First-principles data

tetragonal MnCr3Ga4 in P4/mmm, no. 123 / AM05 / net magnetic moment: 1.20 μB/atom
tetragonal TaNbZn6 in P4/mmm, no. 123 / SevenNet-l3i5 (machine-learned potential) / shear modulus (Hill average): 42.56 GPa / Young's modulus (Hill average): 115.5 GPa / elastic constant C11: 168.7 GPa / elastic constant C12: 116.4 GPa / elastic constant C13: 116.5 GPa / elastic constant C33: 169.5 GPa
Rb3TaSeTe3 in Cmc21, Cm order with 40% unlike pairs / DFT (PBEsol) / mean electron effective mass: 0.92 m_e
monoclinic Ti2NbTe4 in C2/m, no. 12 / DFT (r2SCAN) (remark: doubtful: it includes the strain energy of another functional's geometry) / formation energy: -0.67 eV/atom
CaGe4O9 in C2, +1% biaxial strain in the (010) plane / DFT (PBEsol) / energy relative to the unstrained cell: 1.339 meV/atom / mean in-plane stress, positive in tension: 1.956 GPa
Ni5CoPd3Pt in Pmm2 / MACE-MPA-0 (machine-learned potential) / lowest optical phonon at the zone centre (negative if imaginary): 51.40 cm⁻¹
orthorhombic Rb2Li2ZrS4 in C222, no. 21 / hybrid DFT (HSE06) / theoretical smallest direct gap: 4.017 eV / hole mass (harmonic mean over directions): 1.214 m_e
rhombohedral Co4NiCu3 in R-3m, no. 166, biaxial ε∥ = +0.5%, (10-10) plane / DFT (PBEsol) / net magnetic moment: 0.86 μB/atom
hexagonal SrAuAs in P63/mmc, no. 194 / PET-OMAD-S (machine-learned potential) / volume: 24.1 Å³/atom
CrPd2Zn6 in C2/m, on the lattice of CrPd2Au6 / MS-PBEl / theoretical band gap: 0.00 eV
monoclinic Zr2CoSb in P21/m, no. 11 / DFT (r2SCAN) / elastic Debye temperature: 351.9 K
tetragonal Cd2Hg3Se5 in I-4m2, no. 119 / DFT (r2SCAN) / volume: 29.3 Å³/atom
orthorhombic PbSiGe2 in Pmm2, no. 25, in the unit cell of SnSiGe2 / MACE-MPA-0 (machine-learned potential) / shear modulus (Hill average): 20.05 GPa / Young's modulus (Hill average): 55.04 GPa / Poisson's ratio (Hill average): 0.373 / longitudinal speed of sound in a polycrystal: 3.961 km/s / transverse speed of sound in a polycrystal: 1.785 km/s / elastic Debye temperature: 204.7 K
wadsleyite (magnesium orthosilicate) / DFT (r2SCAN) / onset of strong absorption (10 per μm): 7.202 eV / reflectance at 589 nm: 6.392 % / refractive index at 589 nm: 1.677 / extinction coefficient at 589 nm: 0.000 / refractive index at 193 nm: 1.893 / extinction coefficient at 193 nm: 0.079; vs measured: refractive index 1.702 (β, polycrystal, at 589 nm, mean index, very fine-grained pseudo-isotropic sample)
β-UCdO4, +1.6% uniaxial strain parallel to [001] / DFT (PBEsol) / static dielectric constant: 15.7
tetragonal HfMn2Ni9 in P4/mmm, no. 123, -1.5% uniaxial strain parallel to [100] / DFT (r2SCAN) / net magnetic moment: 0.93 μB/atom
CaMgAg2Al2 in P-3m1 / DFT-LDA (remark: doubtful: it includes the strain energy of another functional's geometry) / formation energy: -0.27 eV/atom
hexagonal IrCu15 in P-6m2, no. 187 / SevenNet-0 (machine-learned potential) / elastic constant C44: 38.25 GPa / Poisson's ratio (Hill average): 0.365 / longitudinal speed of sound in a polycrystal: 4.577 km/s / transverse speed of sound in a polycrystal: 2.107 km/s / elastic Debye temperature: 308.4 K
tetragonal WFe2Ni in P4/mmm, no. 123 / DFT-LDA (remark: doubtful; without LO-TO splitting) / highest zone-center phonon frequency: 291 cm-1
orthorhombic scandium(III) telluride in Fddd, no. 70, under an applied pressure of 2 GPa / hybrid DFT (HSE06) / lattice constant a: 8.154 Å / lattice constant b: 11.54 Å / lattice constant c: 24.40 Å / density: 5.472 g/cm³ / mean distance to the nearest neighbour: 2.883 Å / shortest distance from Sc to its first shell of neighbours: 2.880 Å; vs measured: Sc2Te3 (Fddd): a = 8.222, b = 11.629, c = 24.608 Å (298 K, diffraction, on the paper's own axes); Sc2Te3 (hexagonal) at ambient pressure: density 5.29 g/cm³ (298 K)
tetragonal MgAg2ZrSe4 in I-4, no. 82, biaxial ε∥ = +2.4%, (001) plane / DFT-LDA / theoretical smallest direct gap: 2.005 eV
tetragonal Ba2Nb5O9 in P4/mmm, no. 123, (100) biaxial strain, ε∥ = +2.25%, ε⊥ = 0 / hybrid DFT (HSE06) / theoretical band gap: 0.00 eV
tetragonal Ti10Zn8AlGa in I4/mmm, no. 139 / DFT (r2SCAN) / density of states within about 0.4 eV of the Fermi level: 0.898 states/eV per atom
alpha-ThSi2-type LaSi2 in I41/amd / PET-MAD-S 1.6 (machine-learned potential) / volume: 21.5 Å³/atom